Benchmark for PdS2 (Pbca)

Density: calculated: PBE+D3(BJ) 5.181 g/cm³; DFT (LDA) 5.371 g/cm³; DFT-HSE06 4.27 g/cm³; DFT-PBEsol 5.054 g/cm³ | expt.: 4.91 g/cm³
Volume: calculated: PET-OMAD-S (machine-learned potential) 18.61 Å³/atom; PBE+D3(BJ) 18.22 Å³/atom; WC 17.74 Å³/atom; DFT (LDA) 17.58 Å³/atom; DFT-PBEsol 18.68 Å³/atom; DFT-HSE06 22.09 Å³/atom | expt.: 18.99 Å³/atom (diffraction)
Band gap: calculated: DFT-HSE06 1.78 eV; vdW-DF-cx 0.00 eV; WC 0.00 eV; SCAN 0.00 eV; PBE+D3(BJ) 0.00 eV; LDA (VWN) 0.00 eV; DFT-PBEsol 0.00 eV; r2SCAN+rVV10 0.00 eV; optB86b-vdW 0.00 eV; DFT-PBE 0.00 eV; DFT-r2SCAN 0.00 eV; LAK 0.00 eV | expt.: 0.7 eV; 0.8 eV (powder, upper end of quoted experimental range 0.7-0.8 eV)
Formation energy: calculated: DFT-PBEsol -0.334 eV/atom; DFT (LDA) -0.436 eV/atom; WC -0.377 eV/atom; PBE+D3(BJ) -0.371 eV/atom; DFT-HSE06 -0.402 eV/atom; PET-OMAD-S (machine-learned potential) -0.337 eV/atom | expt.: -19.4 kcal/mol, or -0.28 eV/atom (formation enthalpy, 298 K); -81.2 kJ/mol, or -0.281 eV/atom (formation enthalpy, 298 K); -18.7 kcal/mol, or -0.27 eV/atom (formation enthalpy, 298 K)